crystal & space group & system & method & remark & result & experiment \\
\hline
MgGaSnN3 & Cc & neutral gallium vacancy (V_Ga), 36-atom supercell & HSE & - & calculated largest spacing between adjacent energy levels near the Fermi level 1.421 eV; calculated energy of the lowest unoccupied state relative to the highest occupied state 1.421 eV; net spin magnetic moment per cell 3 μB; maximum local spin moment 0.718 μB & - \\
orthorhombic Cs$_{2}$TiSb$_{2}$ & Ibam & neutral missing cesium atom, 30 atoms/cell & HSE & - & calculated largest spacing between adjacent energy levels near the Fermi level 0.604 eV; calculated energy of the lowest unoccupied state relative to the highest occupied state 0.000 eV & - \\
cubic Mg$_{2}$SiO$_{4}$ (dimagnesium silicate) & Fd-3m & silicon-site beryllium, 1 of 4 replaced & DD-RSH-CAM & - & calculated largest spacing between adjacent energy levels near the Fermi level 6.176 eV; calculated energy of the lowest unoccupied state relative to the highest occupied state 0.000 eV; net spin magnetic moment per cell 2 μB; maximum local spin moment 0.471 μB & undoped Mg2SiO4 (Pnma): optical gap 8.4 eV (optical absorption and reflectivity) \\
orthorhombic beryllium silicon nitride & - & beryllium-site selenium, doped with 12.5% selenium & HSE & - & calculated largest spacing between adjacent energy levels near the Fermi level 2.811 eV; calculated energy of the lowest unoccupied state relative to the highest occupied state 2.811 eV & - \\
CaZrTeO6 & P312 & - & r²SCAN & - & calculated largest spacing between adjacent energy levels near the Fermi level 3.442 eV; calculated energy of the lowest unoccupied state relative to the highest occupied state 3.442 eV & - \\
Cd2Zn2S3Se & R3m & neutral Cd vacancy (site 1 of 2), 32-atom cell & r²SCAN & doubtful: the moment doesn't fit the electron count, so bands are partly filled on this k-mesh & calculated largest spacing between adjacent energy levels near the Fermi level 1.638 eV; calculated energy of the lowest unoccupied state relative to the highest occupied state 0.000 eV & - \\
Cd5Hg2Se7 & P1 & - & ωB97X & - & calculated largest spacing between adjacent energy levels near the Fermi level 5.008 eV; calculated energy of the lowest unoccupied state relative to the highest occupied state 5.008 eV & - \\
triclinic In$_{5}$GaP$_{6}$ & P1 & phosphorus-site silicon (site 2 of 3), 1 of 18 replaced & vdW-DF2 & - & calculated largest spacing between adjacent energy levels near the Fermi level 0.443 eV; calculated energy of the lowest unoccupied state relative to the highest occupied state 0.000 eV & - \\
stannite CZGeS & - & germanium-site indium, 1 of 5 replaced & HSE & - & calculated largest spacing between adjacent energy levels near the Fermi level 1.615 eV; calculated energy of the lowest unoccupied state relative to the highest occupied state 0.000 eV & undoped Cu2ZnGeS4 (stannite, I-42m): band gap 2.25 eV (300 K, direct) \\
orthorhombic Sc$_{2}$InAlN$_{4}$ & Cmmm & - & r2SCAN+SOC & - & calculated largest spacing between adjacent energy levels near the Fermi level 1.327 eV; calculated energy of the lowest unoccupied state relative to the highest occupied state 1.327 eV & - \\
tetragonal ScGeTaO$_{6}$ & P4$_{2}$nm & - & GGA-PBEsol & - & calculated largest spacing between adjacent energy levels near the Fermi level 2.322 eV; calculated energy of the lowest unoccupied state relative to the highest occupied state 2.322 eV & - \\
monoclinic Rb$_{3}$LuF$_{6}$ & C2/m & fluorine-site bromine (3-fold site), 1 of 18 replaced & HISS & - & calculated largest spacing between adjacent energy levels near the Fermi level 7.115 eV; calculated energy of the lowest unoccupied state relative to the highest occupied state 7.115 eV & - \\
Sb2Se3 & - & sheet & HISS & - & calculated largest spacing between adjacent energy levels near the Fermi level 1.922 eV; calculated energy of the lowest unoccupied state relative to the highest occupied state 1.922 eV & - \\
Sb4SSeTe4 & R3m & neutral S-on-Se antisite, 40-atom cell & HISS & - & calculated largest spacing between adjacent energy levels near the Fermi level 0.271 eV; calculated energy of the lowest unoccupied state relative to the highest occupied state 0.271 eV & - \\
orthorhombic zinc silicon nitride & - & silicon-site tin, 1 of 8 replaced & r2SCAN+rVV10 & - & calculated largest spacing between adjacent energy levels near the Fermi level 3.308 eV; calculated energy of the lowest unoccupied state relative to the highest occupied state 3.308 eV & - \\
monoclinic ScTaO$_{4}$ (scandium orthotantalate) & P2/m & neutral tantalum on the scandium site, 24 atoms/cell & RS-DDH & doubtful: the moment doesn't fit the electron count, so bands are partly filled on this k-mesh & calculated largest spacing between adjacent energy levels near the Fermi level 4.153 eV; calculated energy of the lowest unoccupied state relative to the highest occupied state 0.000 eV; net spin magnetic moment per cell 0.750 μB; maximum local spin moment 0.606 μB & - \\
orthorhombic Sc$_{3}$VO$_{7}$ & C222$_{1}$ & vanadium-site molybdenum, 1 of 4 replaced & r2SCAN+rVV10 & - & calculated largest spacing between adjacent energy levels near the Fermi level 1.528 eV; calculated energy of the lowest unoccupied state relative to the highest occupied state 0.164 eV & - \\
monoclinic In$_{4}$Ga$_{3}$BP$_{8}$ & P2 & gallium-site silicon (site 2 of 3), 1 of 6 replaced & HSE & - & calculated largest spacing between adjacent energy levels near the Fermi level 1.200 eV; calculated energy of the lowest unoccupied state relative to the highest occupied state 0.000 eV & - \\
tetragonal GeSi$_{4}$ & I-4m2 & - & r2SCAN+rVV10 & - & calculated largest spacing between adjacent energy levels near the Fermi level 0.663 eV; calculated energy of the lowest unoccupied state relative to the highest occupied state 0.663 eV & Si0.8Ge0.2 (alloy, amorphous): optical gap 1.62 eV (film, hydrogenated (a-Si1-xGex:H), glow discharge) \\
rhombohedral SnSb$_{2}$Te$_{4}$ & R-3m & - & mBEEF & - & calculated largest spacing between adjacent energy levels near the Fermi level 0.356 eV; calculated energy of the lowest unoccupied state relative to the highest occupied state 0.356 eV & - \\
Ba4GeTeI2 & P2/m & Sb substituting for Ge, 1 in 4 & r2SCAN+D3(BJ)+SOC & - & calculated largest spacing between adjacent energy levels near the Fermi level 0.222 eV; calculated energy of the lowest unoccupied state relative to the highest occupied state 0.000 eV & - \\
Y2ScInN4 & Pmm2 & - & DFT-LDA & - & calculated largest spacing between adjacent energy levels near the Fermi level 0.454 eV; calculated energy of the lowest unoccupied state relative to the highest occupied state 0.454 eV & - \\
Cd7S6Se & P1 & Hg substituting for Cd (site 4 of 7), 1 in 14 & HSE & - & calculated largest spacing between adjacent energy levels near the Fermi level 1.827 eV; calculated energy of the lowest unoccupied state relative to the highest occupied state 1.827 eV & - \\
Sn2Ge11Si3 & Pm & neutral Si-on-Ge antisite (site 5 of 11), 32-atom cell & HSE & - & calculated largest spacing between adjacent energy levels near the Fermi level 0.430 eV; calculated energy of the lowest unoccupied state relative to the highest occupied state 0.430 eV & - \\
half-Heusler NbIrGe & F-43m & - & DD-r2SCANH & - & calculated largest spacing between adjacent energy levels near the Fermi level 1.187 eV; calculated energy of the lowest unoccupied state relative to the highest occupied state 1.187 eV & - \\
orthorhombic Nb$_{2}$Tl$_{5}$S$_{4}$Cl$_{9}$ & Immm & thallium-site lead (6-fold site), 1 of 10 replaced & GGA-PBEsol & - & calculated largest spacing between adjacent energy levels near the Fermi level 1.205 eV; calculated energy of the lowest unoccupied state relative to the highest occupied state 0.000 eV & - \\
tetragonal Sr$_{2}$SnO$_{4}$ (distrontium stannate) & P4$_{2}$/ncm & - & evGW@r2SCAN & - & calculated largest spacing between adjacent energy levels near the Fermi level 5.451 eV; calculated energy of the lowest unoccupied state relative to the highest occupied state 5.451 eV & Sr2SnO4 (Cmce): optical gap 4.6 eV (roughly, at an unstated temperature, by optical absorption) \\
orthorhombic Ag$_{3}$PS$_{4}$ (silver orthothiophosphate) & Pmn2$_{1}$ & silver-site zirconium (site 1 of 2), 1 of 12 replaced & HSE & - & calculated largest spacing between adjacent energy levels near the Fermi level 0.823 eV; calculated energy of the lowest unoccupied state relative to the highest occupied state 0.823 eV; net spin magnetic moment per cell 1 μB; maximum local spin moment 0.311 μB & undoped Ag3PS4 (Pmn21): band gap 2.43 eV (powder, diffuse reflectance) \\
rhombohedral Pb$_{2}$SeTe & R3m & selenium-site arsenic, 1 of 7 replaced & HSE & - & calculated largest spacing between adjacent energy levels near the Fermi level 1.022 eV; calculated energy of the lowest unoccupied state relative to the highest occupied state 0.000 eV & undoped PbSe0.5Te0.5 (alloy, Fm-3m): band gap 0.3 eV (300 K, optical gap) \\
orthorhombic In$_{3}$Al$_{2}$PAs$_{4}$ & Imm2 & arsenic-site selenium (site 4 of 4), 1 of 20 replaced & r²SCAN & - & calculated largest spacing between adjacent energy levels near the Fermi level 0.986 eV; calculated energy of the lowest unoccupied state relative to the highest occupied state 0.000 eV & - \\
Sc5In3N8 & P2/m & - & HSE & - & calculated largest spacing between adjacent energy levels near the Fermi level 1.987 eV; calculated energy of the lowest unoccupied state relative to the highest occupied state 1.987 eV & - \\
tetragonal Cs$_{2}$SnBr$_{4}$I$_{2}$ & I4/mmm & neutral missing bromine atom, 36 atoms/cell & HSE & - & calculated largest spacing between adjacent energy levels near the Fermi level 1.612 eV; calculated energy of the lowest unoccupied state relative to the highest occupied state 0.000 eV & Cs2SnBr4I2 (alloy, Fm-3m): band gap 1.63 eV (film, from diffuse reflectance spectra) \\